Calculated properties

Ag4Al3(010) surface (space group Cm, no. 8), d_slab = 5.9 Å by PBEsol => DOS near E_F (about ±0.2 eV) 0.344 states/eV per atom
Y2Cu2Ga (space group C2/c) by HSE06 => DOS near E_F (about ±0.2 eV) 0.391 states/eV per atom
FeCoPtNi(100) surface (space group I-4m2, no. 119), d_slab = 5.5 Å by PBEsol => DOS near E_F (about ±0.2 eV) 1.199 states/eV per atom, spin polarization ratio near the Fermi energy -62.65 %, largest local spin magnetic moment μ_spin 3.061 Bohr magnetons
ordered LaP0.2As0.8 (space group Immm, no. 71) by rev-vdW-DF2 => DOS near E_F (about ±0.2 eV) 0.088 states/eV per atom
YbMn2Ge2 (space group I4/mmm, no. 139) by optB86b-vdW (remark: 4f moments left out) => DOS near E_F (about ±0.2 eV) 0.633 states/eV per atom, spin polarization ratio near the Fermi energy -20.43 %, largest local spin magnetic moment μ_spin 2.046 Bohr magnetons [experimental value: ordered moment = 3.03 μB (powder, for Mn, 10 K, neutron diffraction)]
Ir2CoZn (space group R3m, no. 160) by r²SCAN => DOS near E_F (about ±0.2 eV) 0.682 states/eV per atom, average Fermi velocity 4.327 10⁵ m/s, spin polarization ratio near the Fermi energy -42.68 %, largest local spin magnetic moment μ_spin 2.100 Bohr magnetons
Au2Ag3Zn6(100) surface (space group C2/m, no. 12), d_slab = 6.2 Å by r2SCAN+SOC (remark: doubtful) => DOS near E_F (about ±0.2 eV) 0.255 states/eV per atom
Sc3Co2Pd(110) surface (space group P4/mmm, no. 123), d_slab = 4.4 Å by PBEsol => DOS near E_F (about ±0.2 eV) 0.921 states/eV per atom, largest local spin magnetic moment μ_spin 0.000 Bohr magnetons
Ir8Ni3(100) surface (space group C2/m, no. 12), d_slab = 8.1 Å by r²SCAN => DOS near E_F (about ±0.2 eV) 1.385 states/eV per atom
TiZn (space group P4/mmm), (101) surface, 13.5 Å film by LDA => DOS near E_F (about ±0.2 eV) 1.258 states/eV per atom
YIrSn(001) surface (space group Pnma, no. 62), d_slab = 4.0 Å by HSE06 => DOS near E_F (about ±0.2 eV) 0.231 states/eV per atom
TiW (space group Cmme, no. 67) by BEEF-vdW => DOS near E_F (about ±0.2 eV) 1.372 states/eV per atom, average Fermi velocity 2.914 10⁵ m/s
SrScP(100) surface (space group P4/nmm, no. 129), d_slab = 22.9 Å by HSE03 => DOS near E_F (about ±0.2 eV) 0.651 states/eV per atom
Sr3Mg2Al4(010) surface (space group C2/m, no. 12), d_slab = 7.2 Å by PBEsol => DOS near E_F (about ±0.2 eV) 0.667 states/eV per atom
SrMgGa4(11-20) surface (space group P-6m2, no. 187), d_slab = 4.4 Å by HISS (remark: doubtful) => DOS near E_F (about ±0.2 eV) 0.422 states/eV per atom
GaSb, thin (100)-oriented layer, approximately 14 Å thick by vdW-DF3-opt1 => DOS near E_F (about ±0.2 eV) 0.441 states/eV per atom